| crystal | symmetry | case | functional | result | measured |
|---|---|---|---|---|---|
| Na2Pd3O4 | Immm | +1% uniaxial strain along [001] | GGA-PBEsol | calculated minimum direct band gap 0.368 eV | - |
| calcium metagermanate perovskite | Pnma | -0.75% biaxial strain in the (100) plane | GGA-PBEsol | calculated minimum direct band gap 2.580 eV | - |
| SiC$_{2}$N$_{4}$ | Pn$\bar{3}$m | at 4 GPa | HLE16 | calculated minimum direct band gap 4.910 eV | - |
| Rb2LiYBr6 elpasolite | Fm-3m | - | HSE06 | calculated minimum direct band gap 5.370 eV | - |
| rock-salt CaO | Fm-3m | +1% biaxial strain in the (110) plane | PBEsol0 | calculated minimum direct band gap 6.364 eV; E$_{strain}$ 2.185 meV atom⁻¹; average in-plane normal stress (+ tensile, − compressive) 2.546 GPa | unstrained CaO (NaCl type, Fm-3m): smallest direct gap 6.88 eV (single crystal, 2 K, direct gap at X point) |
| coesite (silicon dioxide) | - | +0.5% biaxial strain in the (010) plane | rev-vdW-DF2 | calculated minimum direct band gap 5.899 eV | unstrained SiO2 (P42/mnm): optical gap 8.75 eV (single crystal, 290 K, optical absorption threshold) |
| zinc-blende cadmium(II) telluride | - | -0.5% uniaxial strain along [111] | HSE06 | calculated minimum direct band gap 1.514 eV | unstrained CdTe (F-43m): band gap 1.44 eV |
| calcium tin oxide | Cmcm | +2% uniaxial strain along [100], other dimensions held | r2SCAN+D3(BJ)-ATM | calculated minimum direct band gap 3.141 eV | - |